Computed values

Q: What does SevenNet-l3i5 (machine-learned potential) give for SrZrI2 (No. 164)?
A: The elastic constant C44 is 29.29 GPa, the Poisson's ratio (Hill average) is 0.268, the longitudinal speed of sound in a polycrystal is 3.500 km/s, the transverse speed of sound in a polycrystal is 1.970 km/s and the elastic Debye temperature is 210.0 K.

Task: estimate the MACE-MPA-0 (machine-learned potential) result for AgInSn2 (No. 187).
Answer: elastic constant C44 12.87 GPa, Poisson's ratio (Hill average) 0.413, longitudinal speed of sound in a polycrystal 2.731 km/s, transverse speed of sound in a polycrystal 1.050 km/s and elastic Debye temperature 118.0 K

Task: estimate the SevenNet-l3i5 (machine-learned potential) result for Pd4GeTi (P-6m2).
Answer: elastic constant C44 16.39 GPa

Task: estimate the MACE-MPA-0 (machine-learned potential) result for YLuPBi (No. 160).
Answer: elastic constant C44 55.39 GPa, Poisson's ratio (Hill average) 0.291, longitudinal speed of sound in a polycrystal 3.692 km/s, transverse speed of sound in a polycrystal 2.005 km/s and elastic Debye temperature 225.1 K

Q: What does r2SCAN give for CsCl-type HfPt?
A: The elastic constant C44 is 49.02 GPa, the Poisson's ratio (Hill average) is 0.413, the longitudinal speed of sound in a polycrystal is 3.780 km/s, the transverse speed of sound in a polycrystal is 1.455 km/s and the elastic Debye temperature is 187.2 K.

Task: estimate the PET-OMat-S (machine-learned potential) result for PtCuAl2 (No. 123).
Answer: elastic constant C44 78.30 GPa and Poisson's ratio (Hill average) 0.392

Q: What does revPBE give for AlScO3 (Pm-3m)?
A: The elastic constant C44 is 121.5 GPa, the Poisson's ratio (Hill average) is 0.233, the longitudinal speed of sound in a polycrystal is 9.408 km/s, the transverse speed of sound in a polycrystal is 5.552 km/s and the elastic Debye temperature is 854.1 K.
Experimentally, AlScO3 (perovskite, Pnma) has a longitudinal speed of sound of 10.08 km/s (isotropic aggregate value) and a transverse speed of sound of 5.72 km/s (isotropic aggregate value).

Q: What does SevenNet-0 (machine-learned potential) give for chalcopyrite magnesium silicon nitride?
A: The elastic constant C44 is 146.3 GPa, the Poisson's ratio (Hill average) is 0.285, the longitudinal speed of sound in a polycrystal is 9.675 km/s, the transverse speed of sound in a polycrystal is 5.308 km/s and the elastic Debye temperature is 796.8 K.
Experimentally, MgSiN2 (Pna21) has a Poisson's ratio of 0.237 (ceramic), a longitudinal speed of sound of 10.33 km/s (polycrystal), a transverse speed of sound of 5.99 km/s (polycrystal) and a Debye temperature of 900 K (polycrystal, from elastic constants).

Q: What does PET-OMAD-S (machine-learned potential) give for ZrSiC2 (No. 156)?
A: The elastic constant C44 is 14.75 GPa and the Poisson's ratio (Hill average) is 0.364.

Task: estimate the PET-OMat-S (machine-learned potential) result for In3GaAlN5 (No. 160).
Answer: elastic constant C44 55.27 GPa, Poisson's ratio (Hill average) 0.289, Vickers hardness (empirical estimate) 10.07 GPa, longitudinal speed of sound in a polycrystal 6.113 km/s, transverse speed of sound in a polycrystal 3.329 km/s and elastic Debye temperature 457.6 K

Task: estimate the PET-OMat-S (machine-learned potential) result for PtAg2Cu3 (No. 99).
Answer: elastic constant C44 64.85 GPa

Task: estimate the PBE result for rocksalt scandium antimonide (No. 225).
Answer: elastic constant C44 23.85 GPa

Q: What does PET-OMat-S (machine-learned potential) give for InGa4As2Sb3 (No. 160)?
A: The elastic constant C44 is 25.17 GPa.

Task: estimate the r2SCAN result for Heusler Ni2ZnGe.
Answer: elastic constant C44 84.83 GPa and Poisson's ratio (Hill average) 0.392

Task: estimate the r²SCAN+rVV10 result for NiAs2O6 (P-31m).
Answer: elastic constant C44 77.65 GPa, largest spin moment on one atom 1.728 μB, Poisson's ratio (Hill average) 0.269, longitudinal speed of sound in a polycrystal 7.420 km/s, transverse speed of sound in a polycrystal 4.172 km/s and elastic Debye temperature 650.0 K
In the lab, it shows an ordered moment of 2.11 μB (for Ni, neutron powder diffraction).

Q: What does PET-OMat-S (machine-learned potential) give for Mn2STe (No. 156) (remark: not the ground state)?
A: The elastic constant C44 is 6.44 GPa, the Poisson's ratio (Hill average) is 0.365, the longitudinal speed of sound in a polycrystal is 3.315 km/s, the transverse speed of sound in a polycrystal is 1.528 km/s and the elastic Debye temperature is 171.6 K.